DFT results

HSE predicts that Al4 In1 P1 Sb4 [Cm] has a calculated band gap of 1.27 eV.
GGA-PBEsol gives the Ba-Cu-Au compound Ba2CuAu [P63/mmc] (+1.5% uniaxial strain along [1-100], other dimensions held) a calculated band gap of 0.00 eV.
GGA-PBEsol predicts that the Sr-Ga compound SrGa2 [P63/mmc] has a calculated band gap of 0.00 eV.
HSEsol gives As2 Br1 Ca4 H1 [R-3m] (on the lattice of Sr4As2HBr) a calculated band gap of 2.42 eV.
r²SCAN gives Y3CdAl3Ge2 [P-62m] a calculated band gap of 0.00 eV.
HSE12s gives BiAsSe2Te [P21/m] (at 3 GPa) a calculated band gap of 0.45 eV.
HSE06+D3 predicts that Cl1 Ga1 Se1 [P21/m] has a calculated band gap of 3.25 eV.
GGA-PBEsol gives ilmenite-type ZnTiO3 [R-3] a calculated band gap of 3.07 eV. Experiment gives it a band gap of 3.1 eV.
r2SCAN+D3(BJ)-ATM gives H1 I2 Rb1 [I4/mcm] a calculated band gap of 4.20 eV.
GGA-PBEsol predicts that theta-MnN [I4/mmm] (+1.6% biaxial strain in the (001) plane) has a calculated band gap of 0.00 eV.
AM05 predicts that Mg3ZnTe4 [P-43m] (+4.5% biaxial strain in the (111) plane) has a calculated band gap of 1.43 eV.
HSE predicts that Ca1 S1 Se2 Zn2 [I-4m2] has a calculated band gap of 2.67 eV.
HSE predicts that Al1 Ga2 P1 Sb2 [P3m1] has a calculated band gap of 0.78 eV.
HSE12 predicts that Ag2BC2 [I4/mmm] (on the lattice of Mg2BC2) has a calculated band gap of 0.00 eV.
PBEsol+DMFT gives the Mn-Fe-Co compound MnFe2Co3 [P4/mmm] (+2.4% biaxial strain in the (110) plane, other dimensions held) a calculated band gap of 0.00 eV.
DD-r2SCANH+SOC gives Ag1 Cd1 Na1 S4 Sn1 [I-4] (on the lattice of NaAgZnSnS4) a calculated band gap of 2.67 eV.
LDA predicts that Br6 Cs1 Mg1 Sb1 [P312] has a calculated band gap of 2.95 eV.
HSE predicts that Ca2 S1 Se1 [R-3m] has a calculated band gap of 3.12 eV.
HSE predicts that the Ti-Mn compound Ti4Mn [I4/m] (on the lattice of Ti4Mo) has a calculated band gap of 0.00 eV.
HSE predicts that S1 Se1 Zn2 [Pmc21] has a calculated band gap of 2.88 eV.
r²SCAN gives LaInOSe2 [Aem2] a calculated band gap of 1.30 eV.
GGA-PBEsol predicts that Ge1 Hg1 O3 [R-3c] has a calculated band gap of 0.00 eV.
r2SCAN+SOC predicts that cadmium mercury thallium chloride (CdHgTl2Cl2) [P-4m2] has a calculated band gap of 0.00 eV.
HSE gives Sr2CuInO3S [P4/nmm] (+0.8% biaxial strain in the (001) plane) a calculated band gap of 1.97 eV. In experiments on unstrained Sr2CuInO3S (P4/nmm), the band gap is 2.29 eV (powder, diffuse reflectance).
HSE12 gives calcium scandium copper germanide (CaScCu2Ge2) [P-3m1] a calculated band gap of 0.00 eV.
RS-DDH gives K2 O6 Te1 Ti1 [Fm-3m] a calculated band gap of 3.34 eV.
HSE gives niobium silver carbide (Nb2AgC) [P63/mmc] a calculated band gap of 0.00 eV.
HISS gives the Ba-Zn-Cd compound BaZnCd3 [I4mm] a calculated band gap of 0.00 eV.
HISS+SOC predicts that Ge1 Si1 Ti1 [P4/mmm] has a calculated band gap of 0.00 eV.
HISS gives magnesium mercury oxide (MgHg3O4) [P-43m] (remark: doubtful) a calculated band gap of 0.81 eV.
TPSSh predicts that Ge1 S1 Sb4 Te6 [P-3m1] has a calculated band gap of 0.45 eV.
optB86b-vdW+U gives barium vanadium palladium oxide (BaV2PdO8) [P-3] (+2% biaxial strain in the (11-20) plane) a calculated band gap of 1.82 eV.